DFT results

[PBE+U] orthorhombic Eu₂Au₅C₄ [Fmmm, orthorhombic]: average volume per atom = 16.9 Å^3/atom
[r²SCAN] tetragonal BaSrNb₂O₆ [P4/mmm, tetragonal], pressurized to 20 GPa: average volume per atom = 12.3 Å^3/atom
[EAM (force field)] orthorhombic PtNiAgCu₅ [Pmm2, orthorhombic], uniaxially strained by -0.75% along [001]: average volume per atom = 12.6 Å^3/atom
[PW91] trigonal ordered Ga₀.₅Al₀.₅N [P3m1, trigonal], (0001) biaxial strain, ε = +1.5%: average volume per atom = 11.6 Å^3/atom
[PET-OMat-S (machine-learned potential)] monoclinic Ni₃Sn₂Bi₂ [Cm, monoclinic], uniaxially strained by +1% along [100]: average volume per atom = 19.8 Å^3/atom
[r²SCAN] rhombohedral CaGa₂As₂ [R3̄m, rhombohedral], uniaxially strained by +2% along [112̄0]: average volume per atom = 23.3 Å^3/atom
[PET-MAD-S 1.6 (machine-learned potential)] monoclinic Sn₃Ge₄SeTe₆ [Cm, monoclinic], (001) biaxial strain, ε = -1%: average volume per atom = 29.3 Å^3/atom
[PBEsol] cubic MoNi₂Sn [Fm3̄m, cubic], (001) biaxial strain, ε = +1%: average volume per atom = 13.8 Å^3/atom
[PET-OMat-S (machine-learned potential)] rhombohedral Li₂CuAlAs₂ [R3m, rhombohedral], pressurized to 2.5 GPa: average volume per atom = 16.5 Å^3/atom
[MS2] fluorite-type PtSn2 [Fm-3m]: average volume per atom = 22.1 Å^3/atom; vs measured: volume = 22.25 Å³/atom (diffraction)
[MACE-MPA-0 (machine-learned potential)] tetragonal V₆Cu₂CO [P4/mmm, tetragonal]: average volume per atom = 13.1 Å^3/atom
[SevenNet-l3i5 (machine-learned potential)] trigonal Ga₃AlNSb₃ [P3m1, trigonal]: average volume per atom = 25.1 Å^3/atom
[PBEsol] Rh [Fm-3m]: average volume per atom = 13.5 Å^3/atom; vs measured: volume = 13.75 Å³/atom (diffraction)
[PBEsol] hexagonal Ti₃Pb [P6₃/mmc, hexagonal], (0001) biaxial strain, ε = +2.4%: average volume per atom = 18.4 Å^3/atom
[PBEsol] rhombohedral BaSrHfZrO₆ [R3̄m, rhombohedral], uniaxially strained by -1% along [11̄00]: average volume per atom = 14.2 Å^3/atom
[PBEsol] CaPbF4 [R-3m]: average volume per atom = 15.2 Å^3/atom
[PBE] hexagonal NbVN₂ [P6̄m2, hexagonal]: average volume per atom = 9.8 Å^3/atom
[SevenNet-0 (machine-learned potential)] rhombohedral ZrW₃TiC₅ [R3m, rhombohedral], (0001) biaxial strain, ε = -1.2%: average volume per atom = 10.9 Å^3/atom
[LDA] cubic potassium metatantalate [Pm3̄m, cubic], pressurized to 4 GPa: average volume per atom = 12.1 Å^3/atom; vs measured: KTaO3 (Pm-3m) at ambient pressure: volume = 12.69 Å³/atom (298 K, diffraction)
[PBEsol] trigonal hafnium(IV) silicate [P3̄m1, trigonal]: average volume per atom = 22.5 Å^3/atom; vs measured: HfSiO4 (I41/amd): volume = 10.73 Å³/atom (diffraction)
[PET-OMAD-S (machine-learned potential)] rhombohedral ordered Hf₀.₅Ti₀.₅N [R3m, rhombohedral]: average volume per atom = 13.1 Å^3/atom
[PET-OMat-S (machine-learned potential)] rhombohedral Ti₂CN [R3̄m, rhombohedral], pressurized to 7.5 GPa: average volume per atom = 9.6 Å^3/atom
[LDA] orthorhombic HfTi₂VO₈ [Cmmm, orthorhombic], (010) biaxial strain, ε = +0.8%: average volume per atom = 10.6 Å^3/atom
[PBE] rhombohedral LiPrTl₂ [R3̄m, rhombohedral], (101̄0) biaxial strain, ε = -2.4%: average volume per atom = 25.8 Å^3/atom
[PBE] BC8 elemental silicon: average volume per atom = 18.5 Å^3/atom; vs measured: volume = 18.26 Å³/atom (diffraction)
[MACE-MPA-0 (machine-learned potential)] trigonal Sn₂Ge₅Si₅ [P3m1, trigonal]: average volume per atom = 23.9 Å^3/atom
[PET-MAD-S 1.6 (machine-learned potential)] hexagonal Nb₃Al₃C₅ [P6₃/mmc, hexagonal]: average volume per atom = 11.3 Å^3/atom
[LDA] hexagonal Pt₆Ge₂Si [P6̄2m, hexagonal], uniaxially strained by +1% along [11̄00]: average volume per atom = 14.7 Å^3/atom
[PBEsol] trigonal TaSi₄C₅ [P3m1, trigonal]: average volume per atom = 11.1 Å^3/atom
[PBE+D3(BJ)] rhombohedral BiSb₃SeTe₅ [R3m, rhombohedral], (0001) biaxial strain, ε = +1%: average volume per atom = 31.3 Å^3/atom
[PET-OMAD-S (machine-learned potential)] W2Si3C5 [R3m]: average volume per atom = 11.2 Å^3/atom
[PW91] rhombohedral ordered KAl₁.₅Ga₁.₅ [R3m, rhombohedral]: average volume per atom = 24.3 Å^3/atom